Calculated properties

1. ZrSiO4 [Pmn21]: MACE-MPA-0 (machine-learned potential) volume per atom 10.5 Å³ per atom [measured: ZrSiO4 (I41/amd): volume 10.86 Å³/atom (diffraction)]
2. TiRuWN3 [Pm]: MACE-MPA-0 (machine-learned potential) formation energy from the elements -0.52 eV per atom